{"formula": "orthorhombic Y2Fe", "sg": "Pnma", "xc": "r²SCAN", "magnetization M [Bohr magnetons per atom]": 0.0}
{"formula": "SrSO4", "sg": "Pbcn", "xc": "r²SCAN", "E_f [eV per atom]": -2.4, "experiment": "SrSO4 (celestite, Pnma): formation enthalpy -1450 kJ/mol (298.15 K)"}
{"formula": "orthorhombic SrCoO2", "sg": "Pmn2_1", "xc": "r²SCAN", "magnetization M [Bohr magnetons per atom]": 0.0}
{"formula": "trigonal YBiIrSe5", "sg": "P-3m1", "xc": "r2SCAN+rVV10", "E_f [eV per atom]": -0.8}
{"formula": "orthorhombic Sc3InSe6", "sg": "Pna2_1", "xc": "r2SCAN+rVV10", "E_f [eV per atom]": -1.6}
{"formula": "tetragonal Ti2RuO7", "sg": "P4_2/mnm", "xc": "r2SCAN+rVV10", "magnetization M [Bohr magnetons per atom]": 0.0}
{"formula": "orthorhombic Cr2Se2IBr", "sg": "Imm2", "xc": "r2SCAN+rVV10", "E_f [eV per atom]": -0.8}
{"formula": "tetragonal Co2Ti4N3", "sg": "P4/mmm", "case": "double counting: fixed, bands: r2scan, kelvin: 600", "xc": "r2SCAN+DMFT at 600 K with a fixed double counting, paramagnetic", "energy gap from paramagnetic DMFT [eV]": 0.0, "m*/m_band (DMFT)": 1.30, "linear specific-heat coefficient γ (DMFT, per f.u.) [mJ/(mol K²)]": 12.7, "DMFT long-time local moment along one axis in the paramagnetic state, maximum over sites [μ_B]": 0.20, "largest instantaneous local magnetic moment along one axis from DMFT [μ_B]": 1.57}
{"formula": "triclinic CoRuWTe6", "sg": "P-1", "case": "treated as non-magnetic", "xc": "r2SCAN+rVV10", "volume per atom [A^3/atom]": 23}
{"formula": "hexagonal BiNbSe4", "sg": "P6_3/mmc", "xc": "r2SCAN+rVV10", "density ρ [g/cm^3]": 6.73, "formation energy ΔEcp relative to the most competing phases [meV atom⁻¹]": 220, "crystal binding energy relative to isolated atoms [eV per atom]": 3.84, "electronic density of states at the Fermi level N(EF) [per eV per atom]": 0.46}
{"formula": "orthorhombic MnFeSc2O6", "sg": "Ibca", "xc": "r2SCAN+U", "K0 [GPa]": 171}
{"formula": "WZ indium(III) phosphide", "xc": "HSE06", "computed band-gap energy [eV]": 1.5, "experiment": "InP (P63mc): band gap 1.42 eV (nanostructure, 300 K, photoluminescence)"}
{"formula": "tetragonal Pd2FeGa", "sg": "I4/mmm", "xc": "r²SCAN", "volume per atom [A^3/atom]": 14}
{"formula": "monoclinic Ta4Ge", "sg": "C2", "xc": "r²SCAN", "volume per atom [A^3/atom]": 18}
{"formula": "BC8 germanium", "xc": "r²SCAN", "volume per atom [A^3/atom]": 21, "experiment": "Ge (Fd-3m): volume 22.63 Å³/atom (298 K, diffraction)"}
{"formula": "orthorhombic Mn2C", "sg": "Pbcn", "case": "(111) surface", "xc": "r²SCAN", "E_vac − EF [eV]": 3.8}
{"formula": "cubic VGe", "sg": "P2_13", "case": "(100) surface", "xc": "r²SCAN", "surface energy σ [J m-2]": 1.7}
{"formula": "monoclinic Cs5Ag5ZnAs4", "sg": "P2/m", "xc": "r2SCAN+rVV10", "density ρ [g/cm^3]": 5.02, "formation energy ΔEcp relative to the most competing phases [meV atom⁻¹]": 53, "crystal binding energy relative to isolated atoms [eV per atom]": 2.63}
{"formula": "tetragonal Zr3B2", "sg": "P4/mbm", "xc": "r²SCAN", "volume per atom [A^3/atom]": 15}
{"formula": "orthorhombic MgTi3O4", "sg": "Pnma", "xc": "r2SCAN+U", "density ρ [g/cm^3]": 4.65, "formation energy ΔEcp relative to the most competing phases [meV atom⁻¹]": 57}
{"formula": "AlTi3N5", "sg": "I41/amd", "xc": "r²SCAN", "computed band-gap energy [eV]": 0.0}
{"formula": "tetragonal YMo5", "sg": "P4/mmm", "xc": "r²SCAN", "E_f [eV per atom]": 0.2}
{"formula": "Mn2TiAl", "sg": "Fm-3m", "case": "double counting: fixed, bands: pbesol, kelvin: 600", "xc": "PBEsol+DMFT at 600 K with a fixed double counting, paramagnetic", "energy gap from paramagnetic DMFT [eV]": 0.0, "m*/m_band (DMFT)": 3.20, "linear specific-heat coefficient γ (DMFT, per f.u.) [mJ/(mol K²)]": 53.7, "DMFT long-time local moment along one axis in the paramagnetic state, maximum over sites [μ_B]": 1.60, "largest instantaneous local magnetic moment along one axis from DMFT [μ_B]": 2.48}
{"formula": "Rb6Ti7Te14", "sg": "R-3", "case": "double counting: fixed, bands: r2scan, kelvin: 600", "xc": "r2SCAN+DMFT at 600 K with a fixed double counting, paramagnetic", "energy gap from paramagnetic DMFT [eV]": 0.0, "DMFT long-time local moment along one axis in the paramagnetic state, maximum over sites [μ_B]": 0.75, "largest instantaneous local magnetic moment along one axis from DMFT [μ_B]": 1.59}
{"formula": "ZrTiWS7", "sg": "Pmma", "xc": "r2SCAN+rVV10", "magnetization M [Bohr magnetons per atom]": 0.0}
{"formula": "hexagonal V2GaSn", "sg": "P-6m2", "xc": "r²SCAN", "computed band-gap energy [eV]": 0.0}
{"formula": "tetragonal Ta3W", "sg": "P4/mmm", "case": "(104) surface", "xc": "r²SCAN", "surface energy σ [J m-2]": 2.8}
{"formula": "hexagonal vanadium monoxide", "sg": "P6_3/mmc", "xc": "r2SCAN+U", "maximum local magnetic moment [μ_B]": 2.11, "Js [T]": 0.00, "energy gain of the FM state over the most stable alternative spin configuration [meV per magnetic atom]": -507.6}
{"formula": "spinel Y2MgTe4", "xc": "r²SCAN", "magnetization M [Bohr magnetons per atom]": 0.0}
{"formula": "rhombohedral SbSiTe3", "sg": "R-3", "xc": "SCAN", "E_f [eV per atom]": -0.1}
{"formula": "monoclinic Sr2YBiSe5", "sg": "Cm", "xc": "r²SCAN", "E_f [eV per atom]": -1.8}
{"formula": "tetragonal Sr4Ca4Ti3Ge5O24", "sg": "I4_1/a", "case": "(100) surface", "xc": "r²SCAN", "surface energy σ [J m-2]": 1.9}